First-principles data

BaGa₃In (I4mm) / OFR2 / mean atomic volume: 23.8 Å³/atom
Ba₃In₂WO₉ (P3̄m1) / DFT (PBEsol) / mean atomic volume: 14.3 Å³/atom
TaWIr₆ (P6̄m2) / HISS+SOC / mean atomic volume: 14.3 Å³/atom
Ni₂Al (Cmc2₁), P = 5 GPa / optB86b-vdW / mean atomic volume: 11.5 Å³/atom
ScAgAl (Amm2) / r2SCAN+SOC / mean atomic volume: 18.8 Å³/atom
MgNiP (P6₃/mmc) / DFT (PBEsol) / mean atomic volume: 14.7 Å³/atom
PtCuGa (P63/mmc) / DFT (r2SCAN) / mean atomic volume: 13.6 Å³/atom
CsRb₄ICl₄ (Imm2) / DFT (r2SCAN) / mean atomic volume: 40.5 Å³/atom
Ga₃AlN₂As₂ (Cmm2) / hybrid DFT (HSE06) / mean atomic volume: 16.3 Å³/atom
Zr2WIn (P4/mmm) / hybrid DFT (HSE06) / mean atomic volume: 20.4 Å³/atom
NbIrCo (P6₃/mmc) / DFT (r2SCAN) / mean atomic volume: 13.8 Å³/atom
LaZnGa₃ (I4̄m2) / MACE-MPA-0 (machine-learned potential) / mean atomic volume: 20.2 Å³/atom
Zn2HgSeTe2 (Cm) / hybrid DFT (HSE06) / mean atomic volume: 28.9 Å³/atom
Ta2VN3 (Ima2) / DFT (r2SCAN) / mean atomic volume: 10.7 Å³/atom
LaScSe2 (P4/mmm) / MS-B86bl / mean atomic volume: 25.1 Å³/atom
BaZnGe (P6₃/mmc), biaxial ε_∥ = +1.6%, (0001) plane / DFT (PBEsol) / mean atomic volume: 27.1 Å³/atom [measured: unstrained BaZnGe (P63/mmc): volume = 27.68 Å³/atom (diffraction)]